First-principles data

PET-OMat-S (machine-learned potential) run on Al5P3As2 (space group R3m) (remark: without LO-TO splitting) finished: highest-frequency Γ mode without LO–TO splitting = 455 cm⁻¹
PBEsol run on rutile-type ZrO2 (space group P42/mnm) finished: average volume per atom = 12.6 Å3/atom [observed: ZrO2 (P21/c): volume 11.74 Å³/atom (diffraction)]
PBEsol run on tetragonal thallium gallium telluride (space group #140), under uniaxial strain of -3% in the [001] direction finished: average volume per atom = 29.1 Å3/atom [observed: unstrained TlGaTe2 (I4/mcm): volume 30.48 Å³/atom (diffraction)]
GLLB-SC run on tetragonal hafnium titanate (space group #119), under uniaxial strain of +1% in the [001] direction finished: theoretical E_gap = 4.50 eV [observed: HfTiO4 (orthorhombic, Pbcn): optical gap 3.42 eV (nanostructure, nanocrystalline sputtered film, allowed indirect transition, optical transmission)]
PBE run on LiNaO (space group I4/mmm) finished: theoretical E_gap = 0.41 eV
PBEsol run on monoclinic Co₂GeNi₂Si (space group #6) finished: average volume per atom = 10.8 Å3/atom
WC run on Ge3Sn3N8 (space group Pm) finished: conduction-band effective mass = 0.16 mₑ
PBE+D3(BJ) run on CaCdI4 (space group P2/m) finished: lowest zone-center optical phonon frequency (negative if imaginary) = 41.55 cm⁻¹